Computed values

Calculations on KSbN2O8 (R-3, No. 148) ((0001) biaxial strain, ε = +3%) with GGA-PBE yield a mean atomic volume of 12.7 Å³/atom. With PET-OMat-S (machine-learned potential), we obtain for SnZn4S5 (R3m) a mean atomic volume of 21.5 Å³/atom. With r2SCAN meta-GGA, we obtain for Pb2CdSe3 (P-3m1) a mean atomic volume of 27.1 Å³/atom. Calculations on Al7PAs6 (R3m, No. 160) with PET-OMat-S (machine-learned potential) yield a mean atomic volume of 23.1 Å³/atom. In experiments on YTaO4 (P2/c) at ambient pressure, the volume is 12.22 Å³/atom (diffraction). Calculations on YTaO4 (yttrium tantalate) (P-4m2, No. 115) (external pressure of 12 GPa) with PET-OMAD-S (machine-learned potential) yield a mean atomic volume of 10.6 Å³/atom. Calculations on CoMnZrSc (P4mm, No. 99) with DFT-LDA yield a mean atomic volume of 14.7 Å³/atom. In the lab, SrTiO3 (Pm-3m) shows a volume of 11.85 Å³/atom (diffraction). Calculations on cubic strontium titanate with GGA-PBEsol yield a mean atomic volume of 11.8 Å³/atom. Calculations on Ta2NbSi6 (C222) (-1% biaxial strain in the (001) plane) with CHGNet 0.3.0 (machine-learned potential) yield a mean atomic volume of 14.6 Å³/atom. Calculations on BaPbTiSnO6 (Imm2) with GGA-PBE yield a mean atomic volume of 15.1 Å³/atom. Experimentally, WSe2 (P63/mmc) at ambient pressure has a volume of 20.26 Å³/atom (diffraction). With GFN1-xTB (tight binding), we obtain for 2H-tungsten diselenide (external pressure of 1 GPa) a mean atomic volume of 18.5 Å³/atom. Calculations on Hf2NbTi5Si8 (Pmm2) (+2.4% biaxial strain in the (010) plane) with MACE-MPA-0 (machine-learned potential) yield a mean atomic volume of 15.9 Å³/atom. Calculations on In3PAs2 (Imm2, No. 44) with TPSS yield a mean atomic volume of 28.3 Å³/atom.